Simulation summary

Q: What does GFN1-xTB (tight binding) give for InAl$_5$P$_2$As$_4$ (Pmm2, no. 25)?
A: The Debye temperature Θ$_D$ from the average sound velocity is 308.5 K.

Q: What does DFT-PBEsol give for ordered Zr$_{0.75}$Hf$_{0.25}$O$_2$ (R$\bar{3}$m, no. 166) (at 5 GPa)?
A: The cell volume per atom is 10.6 A^3/atom.

Q: What does GFN1-xTB (tight binding) give for NbW$_3$S$_8$ (Pmm2, no. 25) (+1% biaxial strain in the (010) plane, other dimensions held)?
A: The N(E) within ~0.4 eV of E$_F$ is 0.316 states/eV per atom, the elastic strain energy is 2.423 meV/atom and the average in-plane stress (tensile positive) is 2.030 GPa.

Task: estimate the DFT-r2SCAN result for Ag2Pb (Fm-3m).
Answer: cell volume per atom 24.5 A^3/atom

Q: What does HSE06@PBE give for cubic HfO2 (Fm-3m)?
A: The computed direct gap E$_g$,dir is 5.633 eV.
In the lab, HfO2 (monoclinic, P21/c) shows a smallest direct gap of 5.61 eV (powder, 300 K, diffuse reflectance).

Task: estimate the DFT-r2SCAN result for MoSeTe (R3m, no. 160) (remark: doubtful: it includes the strain energy of another functional's geometry).
Answer: enthalpy of formation -0.47 eV per atom

Task: estimate the DFT-PBEsol result for Si$_2$Ge (P6$_3$/mmc, no. 194) (at 15 GPa).
Answer: N(E) within ~0.2 eV of E$_F$ 0.407 states/eV per atom

Q: What does MACE-MPA-0 (machine-learned potential) give for LiLaCu$_4$Ge$_4$ (P4mm, no. 99)?
A: The elastic modulus C$_{11}$ is 114.7 GPa, the elastic modulus C$_{12}$ is 40.02 GPa, the elastic modulus C$_{13}$ is 58.24 GPa, the elastic modulus C$_{33}$ is 104.2 GPa and the elastic modulus C$_{44}$ is -4.79 GPa.

Task: estimate the HSEsol result for ScAl$_3$C$_3$ (P6$_3$/mmc, no. 194) (+1.5% biaxial strain in the (0001) plane).
Answer: computed bandgap energy 0.59 eV

Task: estimate the DFT (LDA) result for MgSe2 (P63/mmc).
Answer: cell volume per atom 24.4 A^3/atom

Q: What does DFT (LDA) give for ZrSn2GeS4Se4 (#5)?
A: The computed bandgap energy is 1.25 eV.

Task: estimate the GW (G0W0 from PBE) result for LaYO$_3$ (P3m1, no. 156) (at 10 GPa).
Answer: computed bandgap energy 5.86 eV